Computed values

We ran r2SCAN on AgCu2AsS4 in I-4 and found that its volume per atom is 19.5 Å3/atom.

We ran r2SCAN+rVV10 on triclinic Al2 S5 Te1 in P1, No. 1 and found that its volume per atom is 24.4 Å3/atom.

When monoclinic Hf2 Ni1 O5 in Cc, No. 9 is calculated with r2SCAN+U, the volume per atom is 11.7 Å3/atom.

We ran r2SCAN on orthorhombic zinc tin nitride in Pna21, No. 33 and found that its volume per atom is 13.5 Å3/atom.

We ran r2SCAN+rVV10 on orthorhombic Au1 Sb5 Ti3 in Pmmn, No. 59 and found that its volume per atom is 21.1 Å3/atom.

When orthorhombic Ga2 O6 Si1 Zn1 in Aem2, No. 39 is calculated with r2SCAN, the volume per atom is 10.0 Å3/atom.

We ran r2SCAN on LaMgTiN3 in I4mm and found that its volume per atom is 13.5 Å3/atom.

We ran r2SCAN+rVV10 on triclinic O3 Se2 Te2 in P1, No. 1 and found that its volume per atom is 21.1 Å3/atom.

We ran r2SCAN on tetragonal copper aluminum telluride (CuAlTe2) in I-42d, No. 122 and found that its volume per atom is 27.4 Å3/atom.

Experimentally, Rb2GeF6 (P63mc) has a volume of 16.35 Å³/atom (diffraction). We ran r2SCAN on hexagonal rubidium hexafluorogermanate in P63mc, No. 186 and found that its volume per atom is 16.3 Å3/atom.

We ran r2SCAN on orthorhombic B3 Nb2 Rh2 in Pmm2, No. 25 and found that its volume per atom is 11.6 Å3/atom.

We ran r2SCAN on hexagonal Li5 N1 in P6/mmm, No. 191 and found that its volume per atom is 17.4 Å3/atom.